First-principles data

| compound | space group | system | method | remark | result | experiment |
|---|---|---|---|---|---|---|
| 1T-HfS2 | P-3m1 | sheet, 5 layers | vdW-DF-cx | - | conduction band minimum below the vacuum level 5.25 eV | - |
| LiFeO2 | I4_1/amd, No. 141 | - | GGA-PBEsol | - | magnetic moment 0.73 μB/atom | - |
| Hf3N2 | R3m, No. 160 | (11-20) surface, 6.4 Å film | GGA-PBE | - | γ_surf 2.21 J/m² | - |
| CoNiCu | P3m1, No. 156 | (11-20) surface, 6.2 Å film | GGA-PBEsol | - | magnetic moment 0.82 μB/atom | - |
| BaTaSbO6 | P312, No. 149 | - | GGA-PBEsol | - | lowest q = 0 optical phonon frequency ν_opt (minus sign if imaginary) 86.61 cm-1; orientationally averaged electronic relative permittivity εr,∞ 3.825; zero-frequency electronic refractive index (directional average) 1.956; double refraction (ne − no) -0.249 | - |
| Ba2LaTaO6 | C2/m, No. 12 | (010) surface, 6.0 Å film | r²SCAN | doubtful: it includes the strain energy of another functional's geometry | γ_surf 1.06 J/m² | - |
| Cs2SiF6 | Fm-3m | - | GGA-PBEsol | - | average volume per atom 19.2 Å³ per atom | volume = 19.52 Å³/atom (diffraction) |
| face-centered cubic Au | - | - | PW91 | - | B0 144 GPa | bulk modulus = 166 GPa (298 K) |
| TaGeSi | P3212 | Sn substituting for Ta, 1 in 9 | GGA-PBE | - | substitution energy 4.30 eV | - |
| ScCu2N2Cl | P-6m2, No. 187 | - | DFT-LDA | doubtful: the average over energy may be far from the value at the Fermi level itself, and can even change the other way | density of electronic states g(E) within roughly 0.4 eV on either side of the Fermi level 0.773 states/eV per atom | - |
| AlFe3Co | Cm, No. 8 | - | MACE-MPA-0 (machine-learned potential) | - | average volume per atom 12.0 Å³ per atom | - |
| orthorhombic TlI | - | two-dimensional crystal, 3 layers | rev-vdW-DF2 | - | conduction band minimum below the vacuum level 3.10 eV | TlI (Cmcm): electron affinity = 3 eV |